First-principles data

## HfSiO4 (hafnium silicate) (space group P2)
PBE results
mass density: 4.046 g cm⁻³
mean nearest-neighbor separation: 1.717 Å
cell length a: 6.107 Å
b: 5.612 Å
cell length c: 9.721 Å
β (conventional cell): 90.50 degrees
experiment: HfSiO4 (hafnon, zircon type, I41/amd): density = 7 g/cm³

## NbS2 (niobium disulfide), 2D sheet
PBEsol results
work function: 6.1 eV

## WMoS2Se2 (space group P3m1)
PBE results
calculated band gap: 0.7 eV
experiment: WMoS2Se2 (alloy, P63/mmc): optical gap = 1.74 eV (nanostructure, UV-Vis absorbance)

## TlIn3SbBi3 (space group Amm2), +3% biaxial strain in the (001) plane, other dimensions held
LDA results
DOS within ~0.2 eV of EF: 0.391 states/eV per atom

## YCuOTe (space group P3m1)
MACE-MPA-0 (machine-learned potential) results
volume per atom: 21 Å³ per atom

## Ni3Ag2Cu (space group P3m1)
PET-OMat-S (machine-learned potential) results
lowest zone-centre optic mode frequency (negative when imaginary): 24.12 1/cm

## MnO (manganese(II) oxide) (space group R-3m), (0001) plane strained biaxially by -1%
rigid-ion Morse (force field) results
remark: doubtful
E_strain: 1.775 meV/atom
avg. in-plane stress (+ = tension): -2.636 GPa

## ScGaInAlO6 (space group Cm), uniaxial strain ε = +1.6% along [010]
PBEsol results
CBM effective mass: 0.33 m_e